Compound  Symmetry  lab value  Theory  Remark  Result
GaV2O4  #141  -  r2SCAN  -  highest magnetic moment on any atom 1.78 Bohr magnetons; saturation magnetic polarisation Js 0.00 T; spin polarization ratio at the Fermi energy (absolute value) 0.00 %; ferromagnetic stabilization energy relative to the lowest competing magnetic order -186 meV per magnetic atom
KCo2Te2  #65  -  r2SCAN  -  highest magnetic moment on any atom 2.03 Bohr magnetons; saturation magnetic polarisation Js 0.00 T; ferromagnetic stabilization energy relative to the lowest competing magnetic order -41 meV per magnetic atom
CsCo2P2  #139  -  r2SCAN  the magnetic order is undecided  highest magnetic moment on any atom 0.30 Bohr magnetons; saturation magnetic polarisation Js 0.00 T; spin polarization ratio at the Fermi energy (absolute value) 0.00 %; ferromagnetic stabilization energy relative to the lowest competing magnetic order -1 meV per magnetic atom
YRhPdSb  #129  -  r2SCAN  -  highest magnetic moment on any atom 0.44 Bohr magnetons; saturation magnetic polarisation Js 0.08 T; spin polarization ratio at the Fermi energy (absolute value) 19 %; ferromagnetic stabilization energy relative to the lowest competing magnetic order 11 meV per magnetic atom
Ni5SnTe2  #139  -  r2SCAN+rVV10  the magnetic order is undecided  highest magnetic moment on any atom 0.19 Bohr magnetons; saturation magnetic polarisation Js 0.00 T; spin polarization ratio at the Fermi energy (absolute value) 0.00 %; ferromagnetic stabilization energy relative to the lowest competing magnetic order -1 meV per magnetic atom
vanadium(IV) fluoride (VF4)  #14  -  r2SCAN+U+rVV10  -  highest magnetic moment on any atom 0.75 Bohr magnetons; saturation magnetic polarisation Js 0.00 T; ferromagnetic stabilization energy relative to the lowest competing magnetic order -6 meV per magnetic atom
TiCd2Sb  P4/nmm  -  r2SCAN  the magnetic order is undecided  highest magnetic moment on any atom 0.63 Bohr magnetons; saturation magnetic polarisation Js 0.11 T; spin polarization ratio at the Fermi energy (absolute value) 10 %; ferromagnetic stabilization energy relative to the lowest competing magnetic order 3 meV per magnetic atom
ErCoB4  #65  -  r2SCAN  4f moments left out  highest magnetic moment on any atom 0.71 Bohr magnetons; saturation magnetic polarisation Js 0.00 T; spin polarization ratio at the Fermi energy (absolute value) 0.00 %; ferromagnetic stabilization energy relative to the lowest competing magnetic order -10 meV per magnetic atom
RuVO4  #4  -  r2SCAN  -  highest magnetic moment on any atom 0.51 Bohr magnetons; saturation magnetic polarisation Js 0.00 T; spin polarization ratio at the Fermi energy (absolute value) 0.00 %; ferromagnetic stabilization energy relative to the lowest competing magnetic order -7 meV per magnetic atom
ScTiV2  #225  -  PBEsol  -  highest magnetic moment on any atom 1.98 Bohr magnetons; saturation magnetic polarisation Js 0.00 T; spin polarization ratio at the Fermi energy (absolute value) 0.00 %; ferromagnetic stabilization energy relative to the lowest competing magnetic order -228 meV per magnetic atom
TiTa3V2C  #227  -  r2SCAN  -  highest magnetic moment on any atom 0.76 Bohr magnetons; saturation magnetic polarisation Js 0.00 T; spin polarization ratio at the Fermi energy (absolute value) 0.00 %; ferromagnetic stabilization energy relative to the lowest competing magnetic order -5 meV per magnetic atom
CaMnGe  Pnma  CaMnGe (P4/nmm): ordered moment 3.34 μB (for Mn, by neutron diffraction, where another study found 3.8 μB)  r2SCAN  -  highest magnetic moment on any atom 4.01 Bohr magnetons; saturation magnetic polarisation Js 0.00 T; ferromagnetic stabilization energy relative to the lowest competing magnetic order -230 meV per magnetic atom
Ba6SrNi2O9  #107  -  r2SCAN+U  -  highest magnetic moment on any atom 1.62 Bohr magnetons; saturation magnetic polarisation Js 0.00 T; ferromagnetic stabilization energy relative to the lowest competing magnetic order -17 meV per magnetic atom
V4P3S  Pmm2  -  r2SCAN  -  highest magnetic moment on any atom 1.35 Bohr magnetons; saturation magnetic polarisation Js 0.00 T; spin polarization ratio at the Fermi energy (absolute value) 0.00 %
Tl2MgNiAl4F18  #2  -  r2SCAN  the magnetic order is undecided  highest magnetic moment on any atom 1.73 Bohr magnetons; saturation magnetic polarisation Js 0.07 T; ferromagnetic stabilization energy relative to the lowest competing magnetic order 0.0 meV per magnetic atom
TlMnO2  #2  -  r2SCAN  -  highest magnetic moment on any atom 3.12 Bohr magnetons; saturation magnetic polarisation Js 0.00 T; ferromagnetic stabilization energy relative to the lowest competing magnetic order -76 meV per magnetic atom
Mn4Co  #139  -  r2SCAN  -  highest magnetic moment on any atom 3.75 Bohr magnetons; saturation magnetic polarisation Js 0.00 T; spin polarization ratio at the Fermi energy (absolute value) 0.00 %
Gd2TiO5  #62  -  r2SCAN  the magnetic order is undecided  highest magnetic moment on any atom 6.87 Bohr magnetons; saturation magnetic polarisation Js 0.00 T; ferromagnetic stabilization energy relative to the lowest competing magnetic order -3 meV per magnetic atom
ZnFeSe2  #160  -  HSEsol  the magnetic order is undecided  highest magnetic moment on any atom 3.45 Bohr magnetons; saturation magnetic polarisation Js 0.00 T; ferromagnetic stabilization energy relative to the lowest competing magnetic order -78 meV per magnetic atom
PaAsSe  P4/nmm  -  PBEsol  the magnetic order is undecided  highest magnetic moment on any atom 0.33 Bohr magnetons; saturation magnetic polarisation Js 0.00 T; spin polarization ratio at the Fermi energy (absolute value) 0.00 %; ferromagnetic stabilization energy relative to the lowest competing magnetic order -2 meV per magnetic atom
ordered VFe2Ge0.5Si0.5  #123  -  r2SCAN  -  highest magnetic moment on any atom 1.64 Bohr magnetons; saturation magnetic polarisation Js 0.00 T; spin polarization ratio at the Fermi energy (absolute value) 0.00 %
CoGa2  P4/mmm  -  r2SCAN  -  highest magnetic moment on any atom 0.07 Bohr magnetons; saturation magnetic polarisation Js 0.02 T; spin polarization ratio at the Fermi energy (absolute value) 4 %
ordered Hf0.75Ti0.25Pt  #229  -  r2SCAN  the magnetic order is undecided  highest magnetic moment on any atom 0.54 Bohr magnetons; saturation magnetic polarisation Js 0.00 T; spin polarization ratio at the Fermi energy (absolute value) 0.00 %; ferromagnetic stabilization energy relative to the lowest competing magnetic order -1 meV per magnetic atom
FePd3  P63/mmc  FePd3 (Cu3Au type, Pm-3m): saturation moment per atom 1.06 μB (300 K); FePd3 (Pm-3m): ordered moment 3 μB (for Fe, atomically ordered, neutron diffraction)  r2SCAN  -  highest magnetic moment on any atom 3.58 Bohr magnetons; saturation magnetic polarisation Js 0.87 T; spin polarization ratio at the Fermi energy (absolute value) 53 %; ferromagnetic stabilization energy relative to the lowest competing magnetic order 113 meV per magnetic atom
Sr4IrO6  #167  -  r2SCAN  the magnetic order is undecided  highest magnetic moment on any atom 0.47 Bohr magnetons; saturation magnetic polarisation Js 0.07 T; ferromagnetic stabilization energy relative to the lowest competing magnetic order 0.0 meV per magnetic atom
NiAu3O6  #15  -  r2SCAN+U  the magnetic order is undecided  highest magnetic moment on any atom 1.01 Bohr magnetons; saturation magnetic polarisation Js 0.07 T; ferromagnetic stabilization energy relative to the lowest competing magnetic order 2 meV per magnetic atom
NiSnSi2O7  C2  -  r2SCAN+U  -  highest magnetic moment on any atom 1.74 Bohr magnetons; saturation magnetic polarisation Js 0.00 T; ferromagnetic stabilization energy relative to the lowest competing magnetic order -1 meV per magnetic atom
Tc3O8  #65  -  r2SCAN  the magnetic order is undecided  highest magnetic moment on any atom 0.47 Bohr magnetons; saturation magnetic polarisation Js 0.00 T; spin polarization ratio at the Fermi energy (absolute value) 0.00 %; ferromagnetic stabilization energy relative to the lowest competing magnetic order -1 meV per magnetic atom
Ca6Pd3RhO12  P-1  -  r2SCAN  the magnetic order is undecided  highest magnetic moment on any atom 0.47 Bohr magnetons; saturation magnetic polarisation Js 0.04 T; ferromagnetic stabilization energy relative to the lowest competing magnetic order 0.0 meV per magnetic atom
CuNi3O7  #2  -  r2SCAN  -  highest magnetic moment on any atom 0.57 Bohr magnetons; saturation magnetic polarisation Js 0.00 T
LaNiO2(O2)  #2  -  r2SCAN+U  -  highest magnetic moment on any atom 0.92 Bohr magnetons; saturation magnetic polarisation Js 0.00 T; ferromagnetic stabilization energy relative to the lowest competing magnetic order -5 meV per magnetic atom
FeCo2Ni3Pt3  #5  -  r2SCAN  -  highest magnetic moment on any atom 3.24 Bohr magnetons; saturation magnetic polarisation Js 1.06 T; spin polarization ratio at the Fermi energy (absolute value) 59 %; ferromagnetic stabilization energy relative to the lowest competing magnetic order 58.9 meV per magnetic atom